Computed values

Crystal, Symmetry, Case, Functional, Remark, Theoretical bandgap energy [eV], observed
SrIr2In9, "P6/mmm, No. 191", +1.2% (11-20) biaxial strain, r²SCAN, -, 0.00, -
Fe3Al, Fm-3m, -, HSEsol, -, 0.00, "band gap 0 eV (metallic, no gap)"
Cs2CuBrCl6, "I4/mmm, No. 139", -, HSE, -, 1.54, -
AgSnGe2Te4, "P2/m, No. 10", +1.5% uniaxial deformation along [010], DFT-LDA, -, 0.00, -
NbMo3Se7Te, "P3m1, No. 156", "+2% equibiaxial strain in (0001), other strain components zero", HSE06+D3(BJ), -, 0.00, -
Ca2Ir3As4, "P4mm, No. 99", -1.5% uniaxial deformation along [001], TM, -, 0.00, -
Mn3Pt2Fe3, "R-3m, No. 166", under an applied pressure of 3 GPa, PBEsol+DMFT, not the ground state, 0.00, -
KCuSe, "P4/nmm, No. 129", -, HSE, -, 1.45, -
RbAgSiCl6, P312, -, PBEsol+D3(BJ), -, 2.50, -
Pt2AsN3, "P2_1, No. 4", -, DFT-LDA, -, 0.00, -
Cs2La2Bi2S, "I4/mmm, No. 139", in the unit cell of Cs2Lu2Bi2S, HSE, -, 0.00, -
W3Mo2, "Fmmm, No. 69", -0.75% uniaxial deformation along [001], GGA-PBEsol, -, 0.00, -
Lu3CuO6, P-1, -, PBEsol+DMFT, -, 1.05, -
Sr2LuInTe4, "P2/m, No. 10", -, B1WC, -, 0.60, -
Sc2PbZrO6, "R3, No. 146", -, DFT-LDA, -, 3.12, -
Ta2Nb4FeIr, "Pm, No. 6", -, HSE, -, 0.00, -
MgCdRh8Zn4Ge2, "I4/mmm, No. 139", -, HSE, -, 0.00, -
CaZnSn, "P6_3/mmc, No. 194", -, SG4, -, 0.00, -
CBr3F, "Pnma, No. 62", under an applied pressure of 4.5 GPa, r2SCAN+D3(BJ), -, 3.53, -
PdInSn4, "P4/mmm, No. 123", -, GGA-PBEsol, -, 0.00, -
MoSeTe, -, sheet, HSE06@PBE, -, 1.69, -
BaZn2Si, P63/mmc, on the lattice of BaLi2Si, DFT-LDA, -, 0.00, -
CsCl-type CsBr, "Pm-3m, No. 221", -1.6% (110) biaxial strain, HSE, -, 5.55, unstrained CsBr (Pm-3m): band gap 7.3 eV
Ti7P3, "P6_3mc, No. 186", in the unit cell of Sc7P3, HSE, -, 0.00, -